## Pb2HfTiO6 in I4mm, at 5 GPa
HSE06 results
computed lowest direct bandgap: 3.743 eV

## WMoO6 in P4cc, +0.5% biaxial strain in the (001) plane
LDA results
remark: doubtful: it includes the strain energy of another functional's geometry
E_strain: 1.368 meV atom⁻¹

## PtAu2NiSi4 in Pm
MACE-MPA-0 (machine-learned potential) results
remark: without LO-TO splitting
highest phonon wavenumber at q = 0 (without LO–TO splitting): 350 cm⁻¹

## antiperovskite Sc3AlC in Pm-3m
MACE-MPA-0 (machine-learned potential) results
ΔE_f: -0.62 eV/atom

## Hg3S2Se in C2
PBE+D3(BJ) results
a: 7.352 Å
lattice constant b: 4.192 Å
lattice constant c: 9.593 Å
density ρ: 8.368 g cm⁻³
average distance from each atom to its closest neighbor: 2.427 Å
lattice parameter β (conventional cell): 90.72 degrees

## Sr2TiSnO6 in Fm-3m
GGA-PBE results
ε(0): 55.3

## Cr3CoS4Br4, ultrathin sheet, +2.4% uniaxial strain along the shortest lattice vector, other dimensions fixed
GGA-PBE results
work function: 5.80 eV

## Ge2SbGaTe5 in P3m1, under biaxial strain of -1.6% in the (0001) plane
rev-vdW-DF2 results
electronic DOS in a window of about ±0.2 eV centered on the Fermi energy: 0.335 states/eV per atom
E_strain: 3.348 meV atom⁻¹
⟨σ_∥⟩ (tension positive): -1.176 GPa

## LiFeS2 in P-3m1
SCAN results
highest spin moment of any atom: 0.992 Bohr magnetons

## Sc3In2N5 in R-3m
GGA-PBEsol results
electron effective mass m*: 0.59 m₀

## Mn2Sb in P4/nmm, spins alternating (110) planes
LAK results
net magnetic moment μ: 0.33 μ_B/atom
experiment: Mn2Sb (tetragonal, P4/nmm): saturation moment per atom = 0.627 μB

## Y2Tl5In in I4/mmm
GGA-PBE results
density ρ: 10.11 g cm⁻³
average distance from each atom to its closest neighbor: 3.364 Å
a: 6.745 Å
lattice constant c: 9.489 Å
mean distance d_avg of the 12 nearest atoms from the Tl site: 3.367 Å

## Mg4ZrN4 in P-43m, +1.5% biaxial strain in the (001) plane
GGA-PBE results
ε(0): 12.8

## Ga6Se5S, ultrathin sheet
GGA-PBE results
remark: doubtful
EA: 3.64 eV

## MnFe2Ni9 in P-3m1, uniaxial strain ε = +1.5% along [1-100]
revTPSS results
electronic DOS in a window of about ±0.4 eV centered on the Fermi energy: 0.707 states/eV per atom
spin polarisation of the electronic states near the Fermi level: -41.07 %
highest spin moment of any atom: 3.283 Bohr magnetons
E_strain: 2.067 meV atom⁻¹
axial stress under uniaxial loading (tensile positive): 4.199 GPa

## platinum(IV) sulfide in Pa-3
PBE+D3(BJ) results
density ρ: 8.681 g cm⁻³
average distance from each atom to its closest neighbor: 2.396 Å
a: 5.832 Å
minimum nearest-neighbour distance for Pt: 2.396 Å
experiment: PtS2 (P-3m1): density = 7.66 g/cm³ (298 K)

## ErTlSe2 in R-3m
GGA-PBEsol results
atomic volume: 27.3 Å³/atom

## TaMo2CN2 in Cm
GGA-PBEsol results
a: 7.585 Å
lattice constant b: 2.899 Å
lattice constant c: 5.739 Å
density ρ: 11.13 g cm⁻³
average distance from each atom to its closest neighbor: 2.172 Å
lattice parameter β (conventional cell): 102.5 degrees

## SnPb2S3 in Immm, under biaxial strain of +1.5% in the (001) plane
GGA-PBEsol results
maximum first-shell bond length around lead: 2.970 Å
perpendicular strain ε_⊥ along the (001) normal: -1.126 %

## CdHgTe2 in P-4m2, uniaxial strain ∥ [100]: +2%, transverse dimensions constant
Stillinger-Weber (force field) results
remark: without LO-TO splitting
highest phonon wavenumber at q = 0 (without LO–TO splitting): 190 cm⁻¹

## Ge5Si in Imm2, -0.75% biaxial strain in the (001) plane
Tersoff (force field) results
E_strain: 1.215 meV atom⁻¹
⟨σ_∥⟩ (tension positive): -1.181 GPa

## Ca2H3PO6 in P-62m
GGA-PBEsol results
remark: doubtful: the cell is unstable against strain in DFT
c11: 111.2 GPa
c12: 69.99 GPa
c13: 33.56 GPa
c33: 115.8 GPa
c44: -62.05 GPa

## GdRu4Ga8 in I4/mmm
PET-OMat-S (machine-learned potential) results
remark: without LO-TO splitting
highest phonon wavenumber at q = 0 (without LO–TO splitting): 268 cm⁻¹

## Y2TaNbO8 in Immm
r²SCAN results
atomic volume: 13.3 Å³/atom

## KScZr2O6 in Amm2
GGA-PBEsol results
computed band gap: 3.28 eV

## CaCuO2 in P4/mmm
MS2 results
electronic DOS in a window of about ±0.2 eV centered on the Fermi energy: 0.167 states/eV per atom
avg. Fermi velocity v_F: 7.029 10⁵ m/s

## BaSrZr2O6 in I-42m
HSE06@PBE results
computed lowest direct bandgap: 5.340 eV

## monoclinic Ni4B3
GGA-PBEsol results
atomic volume: 8.3 Å³/atom
experiment: volume = 8.52 Å³/atom (diffraction)

## RuNi3Si8 in Cmmm, under biaxial strain of +0.5% in the (001) plane
GFN1-xTB (tight binding) results
atomic volume: 15.3 Å³/atom

## MnV2SnO6 in P2_1/m
PBE+U results
highest spin moment of any atom: 4.610 Bohr magnetons

## InAlS3 in P6_3/mmc, uniaxial strain ε = -1% along [11-20]
HSE06@PBE results
remark: doubtful: the k-points may have missed a band edge, or a crossing of bands
computed band gap: 2.18 eV

## Ge5SiN8 in I-4, under biaxial strain of -1.5% in the (100) plane
GGA-PBEsol results
atomic volume: 10.9 Å³/atom